First-principles data

Task: estimate the SevenNet-l3i5 (machine-learned potential) result for BiLaK₂S₄ (P2/m).
Answer: shear modulus (VRH average) 19.81 GPa, Hill-averaged Young's modulus 50.62 GPa, Poisson's ratio (Voigt–Reuss–Hill average) 0.278, vL (polycrystal) 4.006 km/s, aggregate shear-wave velocity VS 2.223 km/s and elastic-constant Debye temperature TD 240.8 K

Task: estimate the GFN1-xTB (tight binding) result for Pb₅CdSe₆ (C2/m).
Answer: cell volume per atom 26.1 Å^3/atom

Task: estimate the PBEsol result for Ta3TiC2Sn2 (P3m1).
Answer: intrinsic resistivity at 300 K 22.1 μΩ cm

Q: What does HSE06 give for Al₃Ru₂ (I4/mmm) (shear strain of +1.12% between the [100] and [001] directions)?
A: The lowest optical-branch frequency at the BZ center (negative for an imaginary mode) is 149.1 cm-1.

Task: estimate the r²SCAN result for thortveitite-type Ca2As2O7 (C2/m).
Answer: cell volume per atom 14.4 Å^3/atom

Q: What does MACE-MPA-0 (machine-learned potential) give for α-tungsten trioxide (P4/ncc) ((001) plane strained biaxially by -2%)?
A: The highest phonon frequency at q = 0 for the cell used in the calculation is 1039 cm-1, the strain energy is 5.861 meV atom⁻¹ and the avg. in-plane stress (+ = tension) is -3.589 GPa.

Task: estimate the r²SCAN result for Cd₂Si₂PSb₃ (C2) (remark: without LO-TO splitting).
Answer: top zone-centre optical mode 428 cm-1

Q: What does HSE06 give for rutile SnO2 (P42/mnm) (remark: without LO-TO splitting)?
A: The top zone-centre optical mode is 776 cm-1.
Experiment gives it a highest zone-centre phonon of 781 cm⁻¹ (Raman).

Task: estimate the r²SCAN result for Hg₄BeSSe₄ (R3m).
Answer: density 7.333 g/cm3, average distance from each atom to its closest neighbor 2.491 angstrom, lattice parameter along the a axis 4.172 angstrom, cell length c 52.26 angstrom and mean distance between the mercury site and the 4 closest atoms 2.625 angstrom

Task: estimate the PBEsol result for CrMgCl₆ (R-3).
Answer: magnetization M 0.25 μB/atom

Q: What does LDA give for chlorine (I4/m)?
A: The lowest optical-branch frequency at the BZ center (negative for an imaginary mode) is -28.35 cm-1.

Q: What does HSE06 give for niobium monoselenide (P-6m2)?
A: The cell volume per atom is 17.4 Å^3/atom.

Task: estimate the r2SCAN+SOC result for GaAu₂Nb (Cmmm).
Answer: cell volume per atom 17.0 Å^3/atom

Task: estimate the SCAN result for AuCs₂F (R-3m).
Answer: conduction-band effective mass 0.45 m₀

Task: estimate the Stillinger-Weber (force field) result for Cd3Zn2S4Te (Imm2).
Answer: cell volume per atom 24.3 Å^3/atom

Task: estimate the PET-MAD-S 1.6+D3(BJ) (machine-learned potential) result for Rb2GeF4Br2 (I4/mmm).
Answer: cell volume per atom 24.3 Å^3/atom

Task: estimate the SevenNet-0 (machine-learned potential) result for Ag₂LiMg₄ (R-3m).
Answer: incompressibility 38 GPa

Task: estimate the TM result for Pt₂RhMo₃ (P4/mmm).
Answer: formation energy -0.25 eV/atom

Q: What does r²SCAN give for Ga₃InP₂As₂ (P3m1) (at 1 GPa)?
A: The cell volume per atom is 22.5 Å^3/atom.

Task: estimate the rVV10 result for LaAt₃ (Cmcm).
Answer: lowest optical-branch frequency at the BZ center (negative for an imaginary mode) 33.99 cm-1

Q: What does SG4 give for Sr2ZnCd3Pb2Si2 (C2)?
A: The density of states N(E) averaged over approximately EF ± 0.2 eV is 0.377 states/eV per atom.

Task: estimate the PBEsol result for AuCNS (R3m).
Answer: directionally averaged hole effective mass (harmonic mean) 0.519 m₀

Q: What does MACE-MPA-0 (machine-learned potential) give for LuScAs2O8 (I-4)?
A: The incompressibility is 153 GPa.

Q: What does r2SCAN+D3(BJ) give for Pb₂MgI₆ (C2/m) ([010] axis strained uniaxially by +3%)?
A: The cell volume per atom is 41.1 Å^3/atom.

Q: What does HSE06 give for Mg3VO4 (P2/c) (-3.6% biaxial strain in the (100) plane)?
A: The d_max from Mg to its first coordination shell is 2.094 angstrom and the strain perpendicular to the (100) plane is 1.853 %.

Q: What does PET-OMat-S (machine-learned potential) give for Ta₂BaP₂ (I4/mmm)?
A: The shear modulus (VRH average) is 27.96 GPa, the Hill-averaged Young's modulus is 75.07 GPa, the C11 is 116.9 GPa, the C12 is 107.1 GPa, the C13 is 51.97 GPa and the C33 is 91.54 GPa.

Task: estimate the r²SCAN result for NiCo₂Ru₂ (P2/m) (remark: doubtful).
Answer: aggregate shear-wave velocity VS 3.309 km/s and elastic-constant Debye temperature TD 478.8 K

Q: What does r²SCAN give for In₃AlCa₂O₈ (Pm)?
A: The calculated band-gap energy is 2.98 eV.

Q: What does DD-r2SCANH give for AlAuSSe (I2₁2₁2₁) (at the lattice parameters of AgAlSSe)?
A: The calculated minimum direct band gap is 2.152 eV.

Task: estimate the r2SCAN+D3(BJ) result for Ga6Se5S (Cm).
Answer: density 4.849 g/cm3, average distance from each atom to its closest neighbor 2.411 angstrom, lattice parameter along the a axis 6.469 angstrom, b lattice parameter 11.20 angstrom, cell length c 8.273 angstrom and β angle of the conventional unit cell 105.1 deg

Q: What does LDA give for CdSiN₂ (I-42d) ((001) plane strained biaxially by -1.2%)?
A: The static relative permittivity is 10.5.

Q: What does r²SCAN give for In₂AgSr (R3m)?
A: The density of states N(E) averaged over approximately EF ± 0.2 eV is 0.370 states/eV per atom, the mean Fermi velocity ⟨vF⟩ is 7.616 10⁵ m/s, the Drude ħω_p (rms average over x, y and z) is 4.886 eV, the Drude ħω_p (ab-plane component) is 5.253 eV, the Drude plasma energy ħω_p along the c axis is 4.051 eV and the direction-averaged resistivity scaling figure of merit (ρ0λ) is 18.48 10⁻¹⁶ Ω m².